Calculated properties

compound & symmetry & case & functional & remark & result & experiment \\
\hline
SnB$_2$O$_3$F$_2$ & P31m & 2D sheet, layer number N = 1 & rVV10 & - & theoretical E$_g$^dir 3.989 eV & - \\
Al$_2$CuPd & P4/mmm & neutral copper vacancy, cell size N$_{atoms}$ = 32 & optB88-vdW & - & electronic density of states near the Fermi level (within about 0.4 eV) 0.219 states/eV per atom & - \\
Hf4Zr2CN5 & C2/m & neutral Hf vacancy, 36-atom cell & DFT (r2SCAN) & - & electronic density of states near the Fermi level (within about 0.4 eV) 0.211 states/eV per atom & - \\
Cu$_2$Ni & P$\bar{3}$m1 & (0001) surface plane, 12.2 Å thick film & MS-B86bl & - & electronic density of states near the Fermi level (within about 0.2 eV) 0.598 states/eV per atom & - \\
AgPd$_2$La$_3$ & R$\bar{3}$c & neutral antisite lanthanum on the silver sublattice, 24-atom cell, chemical potentials of the pure elements & DFT-PBEsol & - & ΔE$_f$ 0.93 eV & - \\
VMoNb$_2$S$_8$ & P$\bar{6}$m2 & sulfur-site bromine (site 2 of 4), 1 out of 24 & TASK & - & electronic density of states near the Fermi level (within about 0.4 eV) 0.342 states/eV per atom; spin polarization near E$_F$ -25.22 %; net spin magnetic moment per cell 8.025 μB; maximum spin magnetic moment on a single atom 1.301 μB & - \\
InHf$_2$N & R$\bar{3}$m & nitrogen-site arsenic, 1 out of 7 & DFT (r2SCAN) & doubtful & substitution energy 3.51 eV & - \\
Fe$_2$EuSi$_2$ & I4/mmm & - & DFT-PBEsol & doubtful & net spin moment 1.17 μB/atom & - \\
ScYAsSe & R3m & neutral selenium vacancy, cell size N$_{atoms}$ = 52 & DFT (r2SCAN) & - & electronic density of states near the Fermi level (within about 0.4 eV) 0.480 states/eV per atom & - \\
InAl2NP2 & I-4m2 & - & MACE-MPA-0+D3(BJ) (machine-learned potential) & - & enthalpy of formation -0.53 eV per atom & - \\
AlCuIrNb & F$\bar{4}$3m & aluminum-site indium, 1 out of 8 & BEEF-vdW & - & substitution energy 1.24 eV & - \\
Ga5AlN2P4 & Cm & neutral P-on-Ga antisite (site 5 of 5), 36-atom cell & hybrid DFT (HSE06) & - & theoretical width of the largest electronic gap close to E$_F$ 0.742 eV; theoretical occupied-unoccupied gap 0.742 eV & - \\
ZnSiO$_3$ & Pnc2 & (010) surface plane, 10.8 Å thick film & optB88-vdW & - & EA 3.83 eV & - \\
Rh8Al & I4/mmm & - & DFT (r2SCAN) & - & unit-cell edge length a 8.056 Å; c-axis lattice parameter 3.808 Å; density 11.43 g/cm^3; ⟨d$_{NN}$⟩ 2.676 Å; shortest interatomic distance 2.673 Å & - \\
Zr$_{12}$O$_3$N & P312 & - & MACE-MPA-0 (machine-learned potential) & - & isotropic shear modulus μ (Hill approximation) 56.24 GPa; Young's modulus (Voigt–Reuss–Hill average) 148.0 GPa; maximum phonon frequency at Γ (simulation cell) 436.8 cm^-1; mixing energy relative to Zr$_3$O and Zr$_3$N in the P$\bar{3}$1c structure 1.725 meV per atom; VRH Poisson's ratio 0.316; longitudinal sound speed in the polycrystalline material 5.630 km s⁻¹ & - \\
AgSrP & P6$_3$/mmc & (11$\bar{2}$0) surface plane, 4.4 Å thick film & HISS & - & theoretical bandgap 1.21 eV & - \\
NbTaGe$_4$ & C2/m & (100) surface plane, 8.5 Å thick film & r2SCAN+SOC & - & electronic density of states near the Fermi level (within about 0.2 eV) 0.400 states/eV per atom & - \\
Zn$_3$NiY & P2$_1$/m & - & DFT-PBEsol & - & mean atomic volume 16.3 Å³/atom & - \\
CoRuZrHf & F$\bar{4}$3m & (110) surface plane, 4.5 Å thick film & r2SCAN+SOC & - & E$_{surf}$ 2.05 J m-2 & - \\
cotunnite HfO$_2$ & - & (010) surface plane, 9.9 Å thick film & HLE16 & - & theoretical E$_g$^dir 4.051 eV & bulk HfO2 (phase not stated): smallest direct gap 5.9 eV \\
Mg$_2$C$_3$ & Pnnm & (001) surface plane, 5.6 Å thick film & HISS & - & theoretical bandgap 1.65 eV & - \\
InIr$_4$Sr$_2$Sb$_3$ & P$\bar{4}$m2 & neutral antimony vacancy (5-fold site), cell size N$_{atoms}$ = 40 & HSE12s & - & electronic density of states near the Fermi level (within about 0.4 eV) 0.430 states/eV per atom & - \\
MnNi3 & I4/mmm & (100) surface, 3.5 Å film & DFT (r2SCAN) & - & work function Φ 4.41 eV & - \\
ilmenite-type SnZnO$_3$ & - & zinc-site germanium, 1 out of 8 & DFT-PBEsol & - & theoretical width of the largest electronic gap close to E$_F$ 0.844 eV; theoretical occupied-unoccupied gap 0.837 eV & undoped SnZnO3 (R-3): optical gap 3.7 eV (at an unstated temperature, by optical absorption) \\